[r2SCANh] AgIr(SO4)2 in C2/m, no. 12: theoretical minimum direct band gap = 3.25 eV, mass density = 5.44 g/cm³, energy above the convex hull of competing phases = -16 meV atom⁻¹
[DFT-HSE06] Ca3SiO in Pnma, no. 62: theoretical minimum direct band gap = 0.63 eV, mass density = 2.62 g/cm³, energy above the convex hull of competing phases = -17 meV atom⁻¹; vs expt.: band gap 0.87 eV (powder, diffuse reflectance)
[DFT-HSE06] GaS in Pnnm, no. 58: theoretical minimum direct band gap = 2.93 eV, theoretical E_g (with SOC) = 2.65 eV; vs expt.: GaS (P63/mmc): smallest direct gap 2.8 eV (298 K, approximate one-photon absorption edge), band gap 2.5 eV
[DFT-HSE06] Cd5In2Te8 in I-4m2: theoretical minimum direct band gap = 1.50 eV, theoretical E_g (with SOC) = 1.21 eV
[DFT-HSE06] Ag2BeSiSe4 in Pc, no. 7: theoretical minimum direct band gap = 2.53 eV, theoretical E_g (with SOC) = 2.47 eV
[DFT-HSE06] CuHg2GaTe4 in I-42m: theoretical minimum direct band gap = 0.59 eV, theoretical E_g (with SOC) = 0.30 eV
[DFT-HSE06] Sb2TeCl in R-3m, no. 166: theoretical minimum direct band gap = 0.15 eV, theoretical E_g (with SOC) = 0.00 eV
[DFT-HSE06] SrNdCoO4 in I4mm, no. 107 (remark: 4f levels left out): theoretical minimum direct band gap = 3.02 eV
[DFT-HSE06] Zn3BeO4 in Pmn21, no. 31: theoretical minimum direct band gap = 3.47 eV, mass density = 5.37 g/cm³, energy above the convex hull of competing phases = 30 meV atom⁻¹
[DFT-HSE06] CON2S2 in P212121: theoretical minimum direct band gap = 3.48 eV
[HSE06+D3] Sr3Ga4O9 in P-1, no. 2: theoretical minimum direct band gap = 4.80 eV, theoretical E_g (with SOC) = 4.74 eV, mass density = 4.82 g/cm³, energy above the convex hull of competing phases = -3 meV atom⁻¹
[DFT-HSE06] Sr2CuTeO6 in I4/m: theoretical minimum direct band gap = 3.70 eV, mass density = 6.12 g/cm³, energy above the convex hull of competing phases = -3 meV atom⁻¹